First-principles data

wurtzite SiGe (P63mc)
functional: Tersoff (force field)
shear modulus (Hill average): 56.95 GPa
Young's modulus (Hill average): 140.0 GPa
energy relative to the Pmma structure: 1.65 meV/atom

orthorhombic Ge1 Se1 Sn1 Te1 (Pmm2)
functional: LDA
shear modulus (Hill average): 18.00 GPa
Young's modulus (Hill average): 47.61 GPa
Poisson's ratio (Hill average): 0.323
longitudinal speed of sound in a polycrystal: 3.346 km/s
transverse speed of sound in a polycrystal: 1.712 km/s
elastic Debye temperature: 190.6 K

tetragonal Ir1 Ni1 Ru1 (I4mm)
functional: PET-OMat-S (machine-learned potential)
shear modulus (Hill average): 148.2 GPa
Young's modulus (Hill average): 374.6 GPa
elastic constant C11: 506.3 GPa
elastic constant C12: 124.2 GPa
elastic constant C13: 196.9 GPa
elastic constant C33: 342.8 GPa

zinc-blende mercuric telluride
functional: r2SCAN
shear modulus (Hill average): 13.78 GPa
Young's modulus (Hill average): 37.09 GPa
elastic constant C11: 50.22 GPa
elastic constant C12: 34.84 GPa
elastic constant C44: 20.37 GPa
Poisson's ratio (Hill average): 0.345
experimental value: shear modulus 14.7 GPa, Young's modulus 39.4 GPa (290 K, Hill average from single-crystal stiffnesses), C11 54.8 GPa (zincblende, 290 K), C12 38.1 GPa (zincblende, 290 K), C44 20.4 GPa (single crystal, 290 K), Poisson's ratio 0.344 (isotropic average of measured elastic constants)

ScMnNi4In2 (R-3m)
functional: MACE-MPA-0 (machine-learned potential)
shear modulus (Hill average): 38.38 GPa
Young's modulus (Hill average): 104.2 GPa
elastic constant C11: 201.5 GPa
elastic constant C12: 91.58 GPa
elastic constant C13: 70.40 GPa
elastic constant C33: 223.8 GPa

rhombohedral Hf2 N3 Zr2 (R3m)
functional: PET-OMat-S (machine-learned potential)
shear modulus (Hill average): 94.84 GPa
Young's modulus (Hill average): 244.6 GPa
elastic constant C11: 353.8 GPa
elastic constant C12: 117.9 GPa
elastic constant C13: 108.3 GPa
elastic constant C33: 369.0 GPa

cubic spinel germanium(IV) nitride
functional: PBEsol
shear modulus (Hill average): 168.2 GPa
Young's modulus (Hill average): 407.3 GPa
experimental value: shear modulus 141 GPa (γ, spinel, nanoindentation)

layered hexagonal aluminium nitride, at a pressure of 10 GPa
functional: PBEsol
shear modulus (Hill average): 125.6 GPa
Young's modulus (Hill average): 323.6 GPa
enthalpy relative to the wurtzite structure: 49.40 meV/atom
experimental value: AlN (P63mc) at ambient pressure: shear modulus 131 GPa; AlN (phase not stated) at ambient pressure: Young's modulus 320 GPa (298 K, sintered engineering ceramic, bending)

Al2Ga2SbAs3 (Pm)
functional: PET-OMAD-S (machine-learned potential)
shear modulus (Hill average): 34.55 GPa
Young's modulus (Hill average): 87.18 GPa

cubic perovskite strontium chromite
functional: PET-OMat-S (machine-learned potential)
shear modulus (Hill average): 70.02 GPa
Young's modulus (Hill average): 182.3 GPa
Poisson's ratio (Hill average): 0.301
longitudinal speed of sound in a polycrystal: 6.775 km/s
transverse speed of sound in a polycrystal: 3.612 km/s
elastic Debye temperature: 530.6 K

L12 yttrium trialuminide (Pm-3m)
functional: PET-OMat-S (machine-learned potential)
shear modulus (Hill average): 55.32 GPa
Young's modulus (Hill average): 132.1 GPa
elastic constant C11: 146.3 GPa
elastic constant C12: 34.69 GPa
elastic constant C44: 55.02 GPa
Poisson's ratio (Hill average): 0.194

tetragonal Ge1 O8 Si1 Zn4 (I-4)
functional: SevenNet-0 (machine-learned potential)
shear modulus (Hill average): 39.16 GPa
Young's modulus (Hill average): 106.1 GPa
elastic constant C11: 150.1 GPa
elastic constant C12: 103.7 GPa
elastic constant C13: 106.3 GPa
elastic constant C33: 163.2 GPa

InGaAs2 (Cm)
functional: PBE
remark: doubtful
shear modulus (Hill average): 30.57 GPa
Young's modulus (Hill average): 77.11 GPa
Poisson's ratio (Hill average): 0.261
Vickers hardness (empirical estimate): 4.617 GPa
longitudinal speed of sound in a polycrystal: 4.255 km/s
transverse speed of sound in a polycrystal: 2.419 km/s

chalcopyrite CdSnAs2 (I-42d)
functional: revPBE
shear modulus (Hill average): 21.82 GPa
Young's modulus (Hill average): 56.45 GPa
elastic constant C11: 65.70 GPa
elastic constant C12: 37.23 GPa
elastic constant C13: 35.58 GPa
elastic constant C33: 62.49 GPa
experimental value: Young's modulus 75.3 GPa

monoclinic N2 Nb1 Ti1 (C2/m)
functional: MACE-MPA-0 (machine-learned potential)
shear modulus (Hill average): 131.1 GPa
Young's modulus (Hill average): 340.5 GPa

rhombohedral Co1 Te2 Zn1 (R-3m)
functional: MACE-MPA-0 (machine-learned potential)
shear modulus (Hill average): 24.62 GPa
Young's modulus (Hill average): 65.08 GPa
elastic constant C11: 102.0 GPa
elastic constant C12: 40.05 GPa
elastic constant C13: 46.24 GPa
elastic constant C33: 80.17 GPa

Hf3WO8 (C222)
functional: PET-OMat-S (machine-learned potential)
shear modulus (Hill average): 40.76 GPa
Young's modulus (Hill average): 113.9 GPa
Poisson's ratio (Hill average): 0.397
longitudinal speed of sound in a polycrystal: 5.350 km/s
transverse speed of sound in a polycrystal: 2.212 km/s
elastic Debye temperature: 308.6 K

trigonal Al8 As3 P2 Sb3 (P3m1)
functional: MACE-MPA-0 (machine-learned potential)
shear modulus (Hill average): 31.12 GPa
Young's modulus (Hill average): 81.52 GPa
elastic constant C11: 109.7 GPa
elastic constant C12: 50.83 GPa
elastic constant C13: 47.17 GPa
elastic constant C33: 135.4 GPa

cubic PbTiO3 (Pm-3m)
functional: MACE-MPA-0 (machine-learned potential)
shear modulus (Hill average): 89.14 GPa
Young's modulus (Hill average): 228.8 GPa
elastic constant C11: 285.6 GPa
elastic constant C12: 121.3 GPa
elastic constant C44: 94.11 GPa
experimental value: C11 234 GPa (cubic paraelectric, 783 K), C44 62 GPa (cubic paraelectric, 783 K); PbTiO3 (P4mm): Young's modulus 81 GPa (298 K)

cubic Cs2 F6 Fe1 Na1 (Fm-3m)
functional: CHGNet 0.3.0 (machine-learned potential)
shear modulus (Hill average): 12.53 GPa
Young's modulus (Hill average): 33.48 GPa
elastic constant C11: 44.44 GPa
elastic constant C12: 28.75 GPa
elastic constant C44: 17.16 GPa
Poisson's ratio (Hill average): 0.336

orthorhombic Cu1 Li1 O1 (Cmme)
functional: MACE-MPA-0 (machine-learned potential)
shear modulus (Hill average): 14.57 GPa
Young's modulus (Hill average): 40.90 GPa
Poisson's ratio (Hill average): 0.404
longitudinal speed of sound in a polycrystal: 4.955 km/s
transverse speed of sound in a polycrystal: 1.988 km/s
elastic Debye temperature: 285.2 K

rhombohedral Ge1 O10 Zr4 (R-3m)
functional: SevenNet-l3i5 (machine-learned potential)
shear modulus (Hill average): 76.88 GPa
Young's modulus (Hill average): 207.3 GPa
elastic constant C11: 318.9 GPa
elastic constant C12: 167.7 GPa
elastic constant C13: 195.2 GPa
elastic constant C33: 295.6 GPa

zinc-blende beryllium selenide (F-43m)
functional: PBEsol
shear modulus (Hill average): 53.68 GPa
Young's modulus (Hill average): 131.4 GPa
elastic constant C11: 130.9 GPa
elastic constant C12: 53.79 GPa
elastic constant C44: 66.97 GPa

monoclinic Co1 Ni1 Pt2 (Cm)
functional: PET-OMat-S (machine-learned potential)
shear modulus (Hill average): 80.67 GPa
Young's modulus (Hill average): 211.4 GPa
Poisson's ratio (Hill average): 0.310
longitudinal speed of sound in a polycrystal: 4.318 km/s
transverse speed of sound in a polycrystal: 2.264 km/s
elastic Debye temperature: 317.4 K